AuCu4Mg3Zn (space group Fmm2) was studied in GGA-PBEsol, where its volume equals 14.5 Å3/atom. Within PET-OMAD-S (machine-learned potential), ordered PbS0.2Se0.8 (space group P-1) is found to have a volume of 27.9 Å3/atom. Within r²SCAN, Zr3TiFe4H4 (space group Fmm2) (remark: doubtful: the cells may be in different spin or electronic states, so their differences needn't come from the stated change) is found to have a volume of 11.3 Å3/atom. MnP-type palladium monogermanide (space group Pnma) was studied in r²SCAN, where its volume equals 16.1 Å3/atom. Experimentally, PdGe (Pnma) has a volume of 15.75 Å³/atom (diffraction). InGaTe3 (space group P21/c) was studied in r²SCAN, where its volume equals 34.8 Å3/atom. Mg2SnO4 (space group Cmc21) was studied in GGA-PBEsol, where its volume equals 10.7 Å3/atom. Ir4As4Te3Se (space group R3) was studied in vdW-DF2, where its volume equals 22.1 Å3/atom. Within r²SCAN, SmBiO2Br2 (space group P4mm) is found to have a volume of 21.2 Å3/atom. Within GGA-PBEsol, MgHf4TiNi6 (space group Imm2) is found to have a volume of 14.9 Å3/atom. Within DFT-LDA, CsRbIn2As2O (space group Cm) is found to have a volume of 26.9 Å3/atom. Pt5Cu7 (space group C2/m) was studied in PET-OMat-S (machine-learned potential), where its volume equals 13.6 Å3/atom. Within r2SCAN+D3(BJ)-ATM, AgBiSb2Te4 (space group I4/mmm) is found to have a volume of 30.0 Å3/atom.